{"formula": "Na₄H₂O₂BrCl", "sg": "Pm", "case": "-3% [010] uniaxial strain, lateral dimensions fixed", "xc": "hybrid DFT (HSE06)", "computed band gap [eV]": 4.79}
{"formula": "Ga₃RuMg₂", "sg": "R3̄m", "case": "-2% (0001) biaxial strain", "xc": "DFT (LDA)", "computed band gap [eV]": 0.00}
{"formula": "tetragonal FeSi₂", "case": "-1.6% (001) biaxial strain", "experimental value": "unstrained FeSi2 (β, Cmce): band gap 0.85 eV (direct)", "xc": "rev-vdW-DF2", "computed band gap [eV]": 0.00}
{"formula": "ordered In₀.₅Al₀.₅P", "sg": "P4̄m2", "case": "+2% (001) biaxial strain", "experimental value": "In0.5Al0.5P (alloy, F-43m): smallest direct gap 2.61 eV (film, 6e+17 carriers per cm³, p-type cladding layer in laser structure, photoreflectance)", "xc": "AM05", "computed band gap [eV]": 1.59}
{"formula": "AlZnCuTi", "sg": "Pmmm", "case": "in the TiAuZnAl lattice", "xc": "DFT (r2SCAN)", "computed band gap [eV]": 0.00}
{"formula": "YKSSe", "sg": "R3m", "xc": "HISS", "computed band gap [eV]": 3.37}
{"formula": "NiCoHfSi₃", "sg": "R3m", "case": "+1% (0001) biaxial strain", "xc": "hybrid DFT (HSE06)", "computed band gap [eV]": 0.00}
{"formula": "CdRb₂F₂Cl₂", "sg": "I4/mmm", "case": "at 6 GPa", "xc": "DFT-PBEsol", "computed band gap [eV]": 4.01}
{"formula": "MoTaAs₂", "sg": "Imm2", "case": "under biaxial strain of +2% in the (100) plane, other dimensions fixed", "xc": "hybrid DFT (HSE06)", "computed band gap [eV]": 0.00}
{"formula": "MgKSb", "sg": "P6₃/mmc", "xc": "EV93", "computed band gap [eV]": 1.45}
{"formula": "PdCo₂FeN", "sg": "P4/mmm", "case": "+2.25% [110]/[001] shear strain", "xc": "optB86b-vdW", "computed band gap [eV]": 0.00}
{"formula": "Ag₄AlTa", "sg": "F4̄3m", "xc": "DFT (r2SCAN)", "computed band gap [eV]": 0.00}
{"formula": "PbBaBO₃Br", "sg": "P3", "case": "under biaxial strain of +2.4% in the (0001) plane, other dimensions fixed", "xc": "DFT (LDA)", "computed band gap [eV]": 3.79}
{"formula": "ordered Cs₀.₅Rb₁.₅KAs", "sg": "P3m1", "case": "at 2 GPa", "xc": "hybrid DFT (HSE06)", "computed band gap [eV]": 0.69}
{"formula": "ordered In₀.₂₅Ga₀.₇₅Sb", "sg": "R3m", "experimental value": "In0.25Ga0.75Sb (alloy, F-43m): band gap 0.5 eV (polycrystal, 300 K, electrical and optical)", "xc": "HSEsol+SOC", "computed band gap [eV]": 0.00}
{"formula": "LaTaO4", "sg": "Cmc21", "xc": "r2SCAN+rVV10", "computed band gap [eV]": 3.98}
{"formula": "CoIn4", "sg": "I4/mmm", "xc": "AM05", "computed band gap [eV]": 0.00}
{"formula": "SrCaNI", "sg": "P63mc", "xc": "hybrid DFT (HSE06)", "computed band gap [eV]": 3.06}
{"formula": "In₂Zn₂FePdTi₂", "sg": "P4̄m2", "xc": "PBEsol+SOC", "computed band gap [eV]": 0.00}
{"formula": "NaLiMg2I6", "sg": "Cm", "xc": "PBEsol+D3", "computed band gap [eV]": 3.01}
{"formula": "IrBa₂O₄", "sg": "I4/mmm", "case": "-0.5% (110) biaxial strain", "experimental value": "IrBa2O4 (I4/mmm): band gap 0.11 eV (film, 295 K, optical absorption edge)", "xc": "HSE12+SOC", "computed band gap [eV]": 0.00}
{"formula": "CuSbTe", "sg": "C2/c", "xc": "hybrid DFT (HSE06)", "computed band gap [eV]": 0.21}
{"formula": "HgCu₂SiSeTe₃", "sg": "Cm", "xc": "r2SCAN+rVV10", "remark": "doubtful: the gap is so narrow that the bands may be crossed or inverted", "computed band gap [eV]": 0.13}
{"formula": "Zr₄CN", "sg": "Cmmm", "case": "-2% (010) biaxial strain", "xc": "hybrid DFT (HSE06)", "computed band gap [eV]": 0.00}
{"formula": "ordered P₂Se₀.₇₅S₀.₂₅", "sg": "P1", "xc": "r2SCAN+D3(BJ)", "computed band gap [eV]": 0.51}
{"formula": "Pd₃Na₂Se₄", "sg": "Fmmm", "xc": "PBE0", "computed band gap [eV]": 1.59}
{"formula": "GaPd₃Ca₂", "sg": "R3̄m", "xc": "WC", "computed band gap [eV]": 0.00}
{"formula": "gamma-MoC", "sg": "P-6m2", "case": "+1% biaxial strain in the (0001) plane", "experimental value": "unstrained MoC (phase not stated): band gap 0 eV (a metal, no gap)", "xc": "DFT (LDA)", "computed band gap [eV]": 0.00}
{"formula": "Nb₂TiBaO₈", "sg": "P3̄m1", "case": "-1.5% uniaxial strain parallel to [112̄0]", "xc": "hybrid DFT (HSE06)", "computed band gap [eV]": 4.53}
{"formula": "Ag₂TeI₆", "sg": "P3̄1m", "xc": "HSE06+D3", "computed band gap [eV]": 2.11}
{"formula": "zinc-blende BeO", "experimental value": "BeO (P63mc): band gap 10.4 eV", "xc": "hybrid DFT (HSE06)", "computed band gap [eV]": 8.70}
{"formula": "ordered LiAl₀.₅Ga₀.₅I₄", "sg": "C2", "xc": "DFT (LDA)", "computed band gap [eV]": 2.62}